DFT results

When AlCo3Mn2 (space group Cmmm) is calculated with hybrid DFT (HSE06) (remark: doubtful), the formation enthalpy is -0.20 eV per atom.
We ran DFT-PBEsol on Ga3Al2N2Sb3 (space group R3m) (remark: without LO-TO splitting) and found that its ω_max(Γ) is 684 cm^-1.
When In3Co2Zr3 (space group P-62m) is calculated with DFT (r2SCAN), the average volume per atom is 18.8 Å³ per atom.
When aluminium nitride (space group Fm-3m) (-3% biaxial strain in the (110) plane) is calculated with hybrid DFT (HSE06), the calculated minimum direct band gap is 7.740 eV. When AlN (F-43m) is measured, the smallest direct gap is 5.93 eV (film, spectroscopic ellipsometry).